Calculated properties

When Ni₂PtAg₅ in Cmmm is calculated with EAM (force field), the G_VRH is 43.84 GPa, the E_VRH is 118.4 GPa, the highest Γ-point phonon frequency of the simulation cell is 204.1 cm^-1, the energy relative to the composition-weighted average of Pt₃Ag₅ and Ni₃Ag₅ in their Cmmm forms is -2.508 meV per atom, the polycrystalline Poisson's ratio ν (Hill average) is 0.351 and the longitudinal sound speed in the polycrystalline material is 4.065 km s⁻¹.

When the (11-20) facet of RaPbTeO₆ in P312 (d_slab = 5.5 Å) is calculated with GAM, the electron affinity (EA) is 5.0 eV.

We ran MACE-MPA-0 (machine-learned potential) on the Cr_V defect in MAX-phase V₂GaC (1 of 16 replaced) and found that its energy of substitution is 0.7 eV.

When the (10-10) surface of La3Pd6Zn2Al in P-3m1 (14.7 Å film) is calculated with WC, the near-Fermi-level density of states (DOS, window half-width ≈ 0.2 eV) is 0.551 states/eV per atom.

When the (010) surface of Ge2Si5C in Cm (9.2 Å film) is calculated with hybrid DFT (HSE06), the calculated smallest direct gap is 0.611 eV.

We ran DFT-PBEsol on a (11-20) surface slab of Pt₇Ni₂ (film thickness ~7 Å, {211}-oriented with respect to the parent cubic axes, Pd in place of the outermost Pt) and found that its magnetization M is 0.4 μB per atom.

We ran r2SCAN+rVV10 on the (001) surface of Zr3CoGe2 in Pnma (10.4 Å film) and found that its workfunction is 4.1 eV.

We ran DFT-PBEsol on Pt substituting for Pd in BaPd2Al9 in P6/mmm (1 in 4) and found that its near-Fermi-level density of states (DOS, window half-width ≈ 0.4 eV) is 0.366 states/eV per atom.

When the (10-10) surface of Y3NiAl3Ge2 in P-62m (11.9 Å film) is calculated with DFT (r2SCAN), the mean nearest-neighbour distance is 2.690 Å, the film thickness measured between the outermost atomic centers is 10.74 Å and the closest atom–atom distance is 2.554 Å.

We ran DFT (LDA) on ordered Mg₀.₂₅Zn₀.₇₅O in Cmcm and found that its calculated maximum gap around the Fermi energy is 1.515 eV and its calculated energy gap between occupied and unoccupied states is 1.515 eV. Experiment gives Mg0.25Zn0.75O (alloy, P63mc) a band gap of 3.83 eV (film, optical absorption).

We ran DFT-PBEsol on Mg4La2PtPd in Amm2 and found that its min. optical phonon freq. at Γ (imag. as negative) is 63.96 cm^-1.

We ran DFT-PBEsol on Hf5Ga2C3 in P-1 and found that its near-Fermi-level density of states (DOS, window half-width ≈ 0.4 eV) is 0.276 states/eV per atom.

When the neutral V_La defect (next to 6 B, 2 La and 12 Ni) in LaNi₃GaB in P-31m (36 atoms per supercell) is calculated with DFT-PBEsol, the near-Fermi-level density of states (DOS, window half-width ≈ 0.4 eV) is 0.497 states/eV per atom.

When the (110) facet of MgVO₃ in Cmcm (d_slab = 9.3 Å) is calculated with DFT (r2SCAN), the E_surf is 1.3 J/m^2.

We ran DFT (r2SCAN) on the (010) facet of Ca₂Pt₂In in C2/c (d_slab = 5.6 Å) and found that its calculated bandgap energy is 0.0 eV.

When the I_Po defect in K₃TaSe₂Po₂ in Fmm2 (1 of 8 replaced) is calculated with optB88-vdW, the net spin magnetisation per cell is 1 μB and the largest on-site spin moment is 0.549 μB.